Calculated properties

At the TASK level, tetragonal Ni5AlSe2 (space group I4/mmm, No. 139) (under biaxial strain of +2.25% in the (001) plane, other dimensions fixed) shows a density of states within about 0.2 eV of the Fermi level of 0.557 states/eV per atom.
According to HSE06, tetragonal Mn5Pt4Au (space group P4/mmm, No. 123) (AFM, alternating (110) planes) (remark: doubtful: it includes the strain energy of another functional's geometry) has an energy relative to the ferromagnetic start of -96.39 meV per Mn atom.
According to HSE06+D3(BJ), trigonal NbSn4S6Se4 (space group P3m1, No. 156) (sheared by +3.6% between the [11-20] and [1-100] axes) has a density of states within about 0.4 eV of the Fermi level of 0.124 states/eV per atom, an energy relative to the unstrained cell of 4.717 meV/atom and a shear stress of 1.914 GPa.
According to PBEsol, tetragonal Ba6ScPbO2 (space group P4/mmm, No. 123) (P4/mmm site ordering, fraction of unlike pairs = 67%) has a density of states within about 0.4 eV of the Fermi level of 1.060 states/eV per atom and an energy relative to the Fm-3m order of -3.220 meV/atom.
At the r²SCAN+D3(BJ)-ATM level, triclinic C16H11ClO (space group P1, No. 1) ((001)-plane biaxial strain: +1%) shows a hole mass (harmonic mean over directions) of 2.855 m_e.
At the HSE06 level, rhombohedral Ti4IrNi3 (space group R-3m, No. 166) ((0001)-plane biaxial strain: -1.6%) shows a volume of 14 Å³/atom.
According to SevenNet-0 (machine-learned potential), orthorhombic Al5As3Se3 (space group Pmm2, No. 25) (at a pressure of 2 GPa) has a volume of 24 Å³/atom.
According to PBEsol, HfFePd6 (space group P4/mmm) (-2.4% biaxial strain in the (001) plane) has a density of states within about 0.2 eV of the Fermi level of 0.495 states/eV per atom, a spin polarisation near the Fermi level of -21.99 %, a largest spin moment on one atom of 3.317 μB, a magnetocrystalline anisotropy (positive for an easy axis) of 0.017 meV/atom, a magnetocrystalline anisotropy per volume (positive for an easy axis) of 0.185 MJ/m³ and an orbital moment of the most magnetic element of 0.082 μB.
According to PBEsol+DMFT, V6W (space group R-3) has a largest lasting moment of a d shell in the paramagnet of 0.287 μB, a largest instantaneous moment of a d shell of 1.904 μB and a mass enhancement of the quasiparticles of 1.303.
At the BEEF-vdW level, triple perovskite barium nickel niobate shows a largest spin moment on one atom of 1.590 μB. As measured, it has an ordered moment of 1.81 μB (for Ni, 2 K, neutron powder diffraction).
At the GAM level, cadmoselite (cadmium(II) selenide) (sheared by +6.75% between the [11-20] and [0001] axes) shows an energy relative to the unstrained cell of 5.544 meV/atom and a shear stress of 0.824 GPa.
According to HSE06+D3, triclinic C4H8N2O2Se (space group P-1, No. 2) ((010)-plane biaxial strain: +1%) has a theoretical smallest direct gap of 3.496 eV, a hole mass (harmonic mean over directions) of 4.298 m_e and a mean in-plane stress, positive in tension of 0.243 GPa.